According to DFT (LDA), CrCo4Ga3 [P4/mmm] has a magnetic moment per atom of 0.4 μ_B/atom. In the lab, CoCr0.25Ga0.75 (alloy) shows a saturation moment per atom of 0.35 μB (0 K, quenched, bulk magnetic measurements).
According to r2SCAN+rVV10, 1T-TaS2 [P-3m1] has a cell volume per atom of 19 Å³/atom. In the lab, TaS2 (Fmm2) shows a volume of 35.06 Å³/atom (diffraction).